Calculated properties

PET-MAD-S 1.6 (machine-learned potential) gives Al4In2P3Sb3 (space group #156) a volume of 26 Å³ per atom.
HSE06+D3 gives C16H11N3 (space group #2) (under an applied pressure of 2 GPa) a volume of 9 Å³ per atom. In the lab, C16H11N3 (P-1) at ambient pressure shows a volume of 9.89 Å³/atom (293 K, diffraction).
BEEF-vdW gives CaINSr (space group #166) a volume of 26 Å³ per atom.
DFT (PBEsol) predicts that AlAu6Ni (space group #123) has a volume of 16 Å³ per atom.
MS1 gives Cu6GePd (space group #187) a volume of 12 Å³ per atom.
DFT (r2SCAN) gives Pt5Zn3 (space group Cmmm) a volume of 15 Å³ per atom.
PET-OMAD-S (machine-learned potential) predicts that CLiSc2Sn (space group #123) has a volume of 17 Å³ per atom.
PET-OMat-S+D3(BJ) (machine-learned potential) predicts that MoSe6W2 (space group #187) (under an applied pressure of 1.5 GPa) has a volume of 20 Å³ per atom.
r²SCAN+D3(BJ) predicts that CuBi (space group Pmma) (+2% biaxial strain in the (001) plane) has a volume of 22 Å³ per atom.
DFT (r2SCAN) predicts that LiSeAsS (space group Cm) (+1% biaxial strain in the (100) plane) has a volume of 21 Å³ per atom.
PET-OMat-S (machine-learned potential) predicts that Hg2Te3Zn (space group #164) has a volume of 28 Å³ per atom.
r²SCAN+D3(BJ) gives HfTe (space group #129) (under biaxial strain of +3.6% in the (001) plane) a volume of 25 Å³ per atom.